Calculated properties

tetragonal Si<sub>2</sub>CGe (P-4m2, no. 115), Ge-site Bi (Bi<sub>Ge</sub>), 25% Bi substitution / DFT-LDA / electronic density of states near the Fermi level (within about 0.4 eV): 0.222 states/eV per atom
LiCoF4 (P21/c), (010) surface, 4.8 Å film / PBE+U (remark: not the ground state) / EA: 6.78 eV
WMo2S2Se4 (Cm) / GLLB-SC / theoretical energy gap: 1.28 eV
monoclinic YScSi<sub>2</sub>O<sub>7</sub> (C2, no. 5), neutral native O interstitial (O<sub>i</sub>), vs. pure elements, 33 atoms/cell / SevenNet-l3i5 (machine-learned potential) / formation enthalpy: 1.93 eV
orthorhombic FeSb<sub>2</sub> (Pnnm, no. 58), (010) facet, 9.8 Å thick film / DFT (PBE) / average distance from each atom to its closest neighbor: 2.563 Å / geometric slab thickness excluding atomic radii: 8.585 Å / shortest interatomic distance: 2.543 Å
tetragonal BaZrO<sub>3</sub> (I4/mcm, no. 140) / DFT (PBE) / theoretical largest gap near E<sub>F</sub>: 3.125 eV / theoretical HOMO-LUMO gap: 3.125 eV; vs measured: BaZrO3 (cubic perovskite, Pm-3m): band gap 4.74 eV (UV-visible transmittance)
monoclinic Ga<sub>3</sub>AlAs<sub>2</sub>P<sub>2</sub> (Cm, no. 8), (010) facet, 9.8 Å thick film / r2SCAN+D3(BJ)-ATM / EA: 4.30 eV
tetragonal Zn<sub>3</sub>P<sub>2</sub>S<sub>8</sub> (P-4n2, no. 118), Zn-site Li (Li<sub>Zn</sub>) (site 2 of 2), substitution level 1/6 / DFT (PBEsol) / lattice parameter along the a axis: 7.759 Å / lattice parameter c: 9.034 Å / average distance from the dopant site to its 4 nearest neighbors: 2.351 Å / per-atom volume change ΔV/V<sub>0</sub>: 0.697 %
Ti2Pt2SnPb (P-4m2) / MACE-MPA-0 (machine-learned potential) / mixing energy relative to TiPtSn and TiPtPb in the F-43m structure: -6.269 meV atom⁻¹
rhombohedral PdPtTe<sub>2</sub> (R3m, no. 160), (11-20) facet, 6.0 Å thick film / DFT (PBEsol) / electronic density of states near the Fermi level (within about 0.2 eV): 0.521 states/eV per atom
monoclinic GaAl<sub>3</sub>SbAs<sub>3</sub> (Pm, no. 6) / r2SCAN meta-GGA / longitudinal sound speed in the polycrystalline material: 5.388 km/s / aggregate shear-wave velocity V<sub>S</sub>: 3.096 km/s / elastic Debye temperature θ<sub>D</sub>: 352.9 K
orthorhombic TiTaSi<sub>4</sub> (Amm2, no. 38), neutral Si monovacancy (V<sub>Si</sub>) (site 2 of 4), supercell size: 30 atoms / DFT (PBEsol) / average outward relaxation of the first-neighbor shell around the defect: -0.060 Å / largest displacement of a host atom: 0.272 Å
VSe<sub>2</sub>, Se-site As (As<sub>Se</sub>) in a sheet, 7.14% As substitution / DFT (PBEsol) (remark: doubtful) / vacuum work function: 5.17 eV
orthorhombic CrNb<sub>2</sub>CN<sub>2</sub> (Immm, no. 71), (001) facet, 18.4 Å thick film / DFT (PBEsol) / average distance from each atom to its closest neighbor: 2.089 Å / geometric slab thickness excluding atomic radii: 16.82 Å / shortest interatomic distance: 2.017 Å
Si3CGe2 (I-4m2), (100) surface, 5.4 Å film / DFT (PBEsol) / E<sub>surf</sub>: 1.09 J/m2
C14 ZrAl<sub>2</sub> (P6<sub>3</sub>/mmc, no. 194), neutral Zr monovacancy (V<sub>Zr</sub>), Al-rich environment, 36 atoms per supercell / DFT (PBEsol) (remark: doubtful: the reference from which the result counts may be unsound) / formation enthalpy: 1.54 eV